Computed values

We ran PBE0 on C3A (R-3, #148) (remark: without LO-TO splitting) and found that its top optical phonon is 909 cm-1.
We ran r²SCANh on GeSi7 (P-43m, #215) (remark: without LO-TO splitting) and found that its top optical phonon is 514 cm-1.
When Zn3BeTe4 (P-43m, #215) is calculated with r²SCAN+rVV10 (remark: without LO-TO splitting), the top optical phonon is 417 cm-1.
We ran DFT (r2SCAN) on InAlN2 (Pna2_1, #33) (remark: without LO-TO splitting) and found that its top optical phonon is 736 cm-1.
We ran DFT (r2SCAN) on Sc3Al5O12 (Ia-3d, #230) (remark: without LO-TO splitting) and found that its top optical phonon is 926 cm-1.
We ran r²SCANh on CsSrSiO3(OH) (P21) (remark: without LO-TO splitting) and found that its top optical phonon is 2734 cm-1.
We ran DFT (r2SCAN) on CdIn3AsTe4 (P1, #1) (remark: without LO-TO splitting) and found that its top optical phonon is 214 cm-1.
We ran r²SCANh on LuCuS2 (P3m1, #156) (remark: without LO-TO splitting) and found that its top optical phonon is 348 cm-1.
We ran DFT (r2SCAN) on strontium pyrotantalate (C2/m, #12) (remark: without LO-TO splitting) and found that its top optical phonon is 889 cm-1.
We ran DFT (r2SCAN) on ScAsO3 (R3m, #160) (remark: without LO-TO splitting) and found that its top optical phonon is 750 cm-1.
When BaCa2(AsO4)2 (R-3, #148) is calculated with hybrid DFT (HSE06) (remark: without LO-TO splitting), the top optical phonon is 865 cm-1.
When La3Ga5SnO14 (P3, #143) is calculated with DFT (r2SCAN) (remark: without LO-TO splitting), the top optical phonon is 756 cm-1.
We ran r²SCAN+U on Ba2CuTeO6 (I4/mmm, #139) (remark: without LO-TO splitting) and found that its top optical phonon is 709 cm-1.
When CdCN2 (R-3m) is calculated with DFT (r2SCAN) (remark: without LO-TO splitting), the top optical phonon is 2045 cm-1.
When strontium magnesium tetrafluoride (Cmc2_1, #36) is calculated with r²SCAN+rVV10 (remark: without LO-TO splitting), the top optical phonon is 534 cm-1.
When Bi3AsTe6 (R3m, #160) is calculated with r²SCAN+D4 (remark: without LO-TO splitting), the top optical phonon is 175 cm-1.
When double perovskite strontium yttrium tantalate is calculated with DFT (r2SCAN) (remark: without LO-TO splitting), the top optical phonon is 800 cm-1.
When Y2ZrO5 (Pnma) is calculated with DFT (r2SCAN) (remark: without LO-TO splitting), the top optical phonon is 660 cm-1.
We ran r²SCANh on ZnAlAsS (Pca2_1, #29) (remark: without LO-TO splitting) and found that its top optical phonon is 402 cm-1.
We ran DFT (r2SCAN) on AgTeO3 (P2_1/m, #11) (remark: without LO-TO splitting) and found that its top optical phonon is 769 cm-1.
We ran hybrid DFT (HSE06) on strontium tellurate (Pbcn, #60) (remark: without LO-TO splitting) and found that its top optical phonon is 807 cm-1.
We ran DFT (r2SCAN) on ZrTi2O6 (P1, #1) (remark: without LO-TO splitting) and found that its top optical phonon is 805 cm-1.
As measured, Fe2GeO4 (Fd-3m) has a highest zone-centre phonon of 756 cm⁻¹ (Raman). When Fe2GeO4 (Fd-3m) is calculated with DFT (r2SCAN) (remark: without LO-TO splitting), the top optical phonon is 715 cm-1.
We ran hybrid DFT (HSE06) on BaNb2O6 (Pmma) (remark: without LO-TO splitting) and found that its top optical phonon is 855 cm-1.